DFT results

| crystal | symmetry | system | method | atomic volume [Å3/atom] | observed |
|---|---|---|---|---|---|
| PdCo | R3̄m, No. 166 | - | PET-OMat-S (machine-learned potential) | 13.4 | - |
| TaCo₂ | Fd3̄m, No. 227 | - | SevenNet-0 (machine-learned potential) | 12.7 | volume = 12.59 Å³/atom (diffraction) |
| GeSiN₂O | P2₁, No. 4 | +0.75% (100) biaxial strain | r²SCAN | 13.0 | - |
| selenium | P3₁21, No. 152 | uniaxially strained by +1% along [112̄0] | PBE+D3(BJ) | 24.6 | unstrained Se (P3121): volume = 26.10 Å³/atom (diffraction) |
| cubic HfO2 | Fm-3m | - | PBE | 11.0 | volume = 11.15 Å³/atom (diffraction) |
| InPbSi | P6₃/mmc, No. 194 | - | r²SCAN | 24.6 | - |
| InTi₂S₄I | P4/mmm, No. 123 | - | SevenNet-l3i5 (machine-learned potential) | 27.0 | - |
| β-cristobalite silica | I4̄2d, No. 122 | - | PET-OMat-S (machine-learned potential) | 15.6 | SiO2 (P3221): volume = 12.56 Å³/atom (298 K, diffraction) |
| PbTa2O6 | Pnma | +1.6% uniaxial strain along [001] | PET-OMAD-S (machine-learned potential) | 13.4 | - |
| ordered Sn₀.₅Si₀.₅O₂ | Cmmm, No. 65 | - | PBEsol | 9.9 | - |
| Ba₂TiSnO₆ | P4/mmm, No. 123 | +1.5% (110) biaxial strain | rigid-ion Morse (force field) | 13.6 | - |
| cubic zirconia | Fm3̄m, No. 225 | P = 6 GPa | MACE-MPA-0+D3(BJ) (machine-learned potential) | 11.0 | ZrO2 (Fm-3m) at ambient pressure: volume = 10.99 Å³/atom (diffraction) |
| ordered Ta₀.₅Nb₀.₅N | Pmmn, No. 59 | - | SevenNet-l3i5 (machine-learned potential) | 10.9 | - |
| NbWSi4 | C2/m | +0.75% uniaxial strain along [010] | PBE | 14.3 | - |
| Th₂Sb₂TeSe | P2₁/m, No. 11 | P = 3 GPa | PBEsol | 26.4 | - |
| romarchite (tin monoxide) | - | - | PBE+D3 | 18.6 | volume = 17.46 Å³/atom (diffraction) |
| BaGa2 | P4/nmm | - | r²SCAN | 28.1 | - |
| Pb4S2SeTe | R3m | -3% biaxial strain in the (0001) plane | PBE | 28.8 | - |
| MgPb₂TeO₆ | Fm3̄m, No. 225 | +1.5% (001) biaxial strain | PBEsol | 12.9 | unstrained MgPb2TeO6 (Fm-3m): volume = 12.72 Å³/atom (diffraction) |
| yttrium niobate | P4̄m2, No. 115 | - | PBEsol | 11.3 | YNbO4 (C2/c): volume = 12.22 Å³/atom (diffraction) |
| Na₃SbO₃ | I4̄3m, No. 217 | - | PBEsol | 15.2 | - |
| InGaAlN3 | P3m1 | - | PBEsol | 12.4 | - |
| Ga3Al3As2Sb4 | Cm | - | PBEsol | 26.7 | - |
| NaYAsBr | R3m | - | LDA | 25.3 | - |